{"formula": "Dy4GaSbS9", "sg": "Aea2", "xc": "rVV10", "remark": "4f levels left out", "calculated smallest direct band-gap energy Eg,dir [eV]": 2.21, "experiment": "band gap = 2.58 eV (orthorhombic)"}
{"formula": "NaMnF3", "sg": "Pnma", "xc": "r2SCAN+D3", "average volume per atom [Å3/atom]": 12.4, "experiment": "volume = 12.76 Å³/atom (diffraction)"}
{"formula": "neodymium mononitride", "sg": "Fm-3m", "xc": "revTPSS", "average volume per atom [Å3/atom]": 17.0, "experiment": "volume = 17.18 Å³/atom (diffraction)"}
{"formula": "Ruddlesden–Popper Sr3Ti2O7", "sg": "I4/mmm", "xc": "LAK", "average volume per atom [Å3/atom]": 13.2, "experiment": "volume = 12.92 Å³/atom (diffraction)"}